Within r²SCAN+rVV10, Cl4InTl3 (R3m) is found to have an average volume per atom of 29.7 Å^3/atom.
Within r²SCAN+U, Fe2Li3O5 (Cc) is found to have an average volume per atom of 10.1 Å^3/atom.
Within r2SCAN, BHgTi (P-3m1) is found to have an average volume per atom of 14.1 Å^3/atom.
In experiments on Al2C2Mg (P-3m1), the volume is 11.49 Å³/atom (298 K, diffraction). T2-Al2C2Mg was studied in HSE06, where its average volume per atom equals 11.3 Å^3/atom.
Ti3Al2B4N3 (P-3m1) was studied in PBE, where its average volume per atom equals 8.7 Å^3/atom.
Within r²SCAN+U, Mn2O6RuSb (P1) is found to have an average volume per atom of 11.6 Å^3/atom.
Within r²SCAN+rVV10, C3FGe (P-3m1) is found to have an average volume per atom of 15.1 Å^3/atom.
In the lab, AgNa2Sb (Cmcm) shows a volume of 26.50 Å³/atom (diffraction). AgNa2Sb (F-43m) was studied in r²SCAN+rVV10, where its average volume per atom equals 21.7 Å^3/atom.
Within r²SCAN+rVV10, I12Sn5 (P312) is found to have an average volume per atom of 41.1 Å^3/atom.
Pt2S6Zr (P-31m) was studied in HSE06+D3, where its average volume per atom equals 19.7 Å^3/atom.
Within r2SCAN, Fe2InSe2 (C2/m) is found to have an average volume per atom of 21.2 Å^3/atom.
NaLi3N4 (Pmmm) was studied in r2SCAN, where its average volume per atom equals 10.8 Å^3/atom.